Simulation summary

| Crystal | Symmetry | measured | Functional | Remark | Bulk modulus K [GPa] |
|---|---|---|---|---|---|
| bcc Fe | Im-3m | bulk modulus = 168 GPa | PBE | - | 189 |
| Hf4 O16 Si2 Sn1 Ti1 | P-4m2, tetragonal | - | LDA | - | 230 |
| Al3In5O12 | P1 | - | SevenNet-0 (machine-learned potential) | - | 158 |
| Os1 P8 Ru3 | C2/m, monoclinic | - | PET-OMat-S (machine-learned potential) | - | 193 |
| As1 Ga1 Ni2 | Pmc2_1, orthorhombic | - | PET-OMat-S (machine-learned potential) | - | 125 |
| Ni2AsBi | P-6m2 | - | PET-OMat-S (machine-learned potential) | - | 106 |
| Li2ZnCdP2 | P-4m2 | - | WC | - | 64 |
| C1 Mg1 Sc3 | Pm-3m, cubic | - | SevenNet-l3i5 (machine-learned potential) | - | 89 |
| SrPbO3 | Imma | - | r²SCAN | - | 122 |
| Co1 Ge5 Ni2 Si1 | Imm2, orthorhombic | - | MACE-MPA-0 (machine-learned potential) | - | 126 |
| Mn5 Ni4 Pt3 | Pm, monoclinic | - | PET-OMat-S (machine-learned potential) | not the ground state | 127 |
| Au1 In4 | Ccce, orthorhombic | - | PET-OMat-S (machine-learned potential) | - | 43 |
| C1 N1 Nb1 V1 | P3m1, trigonal | - | PBEsol | - | 312 |
| titanium mononitride | - | bulk modulus = 288 GPa (rock salt (B1)) | PBEsol | - | 302 |
| Mg3 Sn1 | P6_3/mmc, hexagonal | - | MACE-MPA-0 (machine-learned potential) | - | 42 |
| Co1 Ti1 | Pm-3m, cubic | bulk modulus = 154 GPa | PET-OMat-S (machine-learned potential) | - | 146 |
| NaLi2Cu3Cl6 | P31m | - | PBE | - | 32 |
| ordered CdSe0.25S0.75 | P-43m, cubic | - | PBE | - | 52 |
| Ge1 O8 Si1 Ti2 | C2, monoclinic | - | rigid-ion Morse (force field) | doubtful | 106 |
| O4 Sn1 Zr1 | P2_1/c, monoclinic | - | LDA | - | 237 |
| Al3 As1 O12 P2 | C2, monoclinic | - | MACE-MPA-0+D3(BJ) (machine-learned potential) | - | 32 |
| Zr2SSe3 | Cm | - | MACE-MPA-0+D3(BJ) (machine-learned potential) | - | 35 |
| AlB3P2As2 | R3m | - | PET-OMAD-S (machine-learned potential) | - | 118 |
| ordered In0.25Ga0.75Se | P2_1/m, monoclinic | - | PET-OMAD-S+D3(BJ) (machine-learned potential) | - | 37 |
| CdMg3S3Se | R3m | - | PET-OMAD-S (machine-learned potential) | - | 54 |
| Al1 As3 Ga1 In2 Sb1 | Pmm2, orthorhombic | - | LDA | - | 62 |
| As1 Ga3 In3 Sb5 | Cm, monoclinic | - | PET-OMat-S (machine-learned potential) | - | 41 |
| B4AlSb2As3 | Imm2 | - | PET-OMAD-S (machine-learned potential) | - | 100 |
| ordered Sn0.1Si0.4Ge0.5 | I-4, tetragonal | - | PET-MAD-S 1.6+D3(BJ) (machine-learned potential) | - | 74 |
| WMoN2 | P3m1 | - | PBEsol | - | 302 |
| PdNiGe | Amm2 | - | PBE | - | 159 |
| C3 Ge2 Si4 Sn3 | Cm, monoclinic | - | MACE-MPA-0 (machine-learned potential) | doubtful: it relaxed to a cell whose proportions differ from the given one's by over 8% | 76 |